Formula	Symmetry	Case	Theory	Remark	Result	experiment
BaSrHf2Se12	-	sheet	rVV10	doubtful	E_vac − EF 5.56 eV	-
Sn3S2Se4	Cm	two-dimensional crystal, 1 layer	PBEsol+D3	doubtful	EA 5.20 eV	-
CdI2-type SnSe2	-	two-dimensional crystal, 3 layers	HSE06@PBE	-	calculated minimum direct band gap 1.522 eV	bulk SnSe2 (CdI2 type (C6), P-3m1): smallest direct gap 1.62 eV (direct transition, optical absorption)
InBiSe3	-	Ga_In defect in a sheet, under -0.8% of biaxial strain in its plane, 1 in 7	DFT (PBE)	doubtful	ionisation energy 5.95 eV	-
hcp La (0001) surface	P63/mmc	14.9 Å film	DFT (PBEsol)	-	E_vac − EF 3.28 eV	La (A3 (hexagonal), P63/mmc): work function 3.3 eV (thermionic emission)
Sn2Zn3MgSi2O12	R3	-	MACE-MPA-0+D3(BJ) (machine-learned potential)	-	elastic-constant Debye temperature TD 441.0 K	-
PtPBr	P3m1	v_P⁰ defect, 27-atom cell, from the pure elements	PBE+rVV10L	doubtful: it includes the strain energy of another functional's geometry	energy of formation 2.19 eV	-
BiNaS2 (11-20) surface	R-3m	8.0 Å film	PBE+D3(BJ)	doubtful: it includes the strain energy of another functional's geometry	surface energy γ 0.72 J m⁻²	-
Zn2NiMn	P4/mmm	-	DFT (LDA)	-	V/N 11.6 A^3/atom	-
SnPdAg2 (100) surface	Pmn21	7.0 Å film	DFT (PBEsol)	-	surface energy γ 0.95 J m⁻²	-
NiSi	Pmmn	-	DFT (PBE)	doubtful: it includes the strain energy of another functional's geometry	E_f -0.44 eV atom⁻¹	NiSi (Pnma): formation enthalpy -86.3 kJ/mol
Cd3SeTe2	P3m1	v_Te⁰ defect (site 2 of 4), 36-atom cell	DFT (PBEsol)	-	calculated widest band gap in the vicinity of the Fermi level 0.493 eV; calculated energy gap between occupied and unoccupied states 0.493 eV	-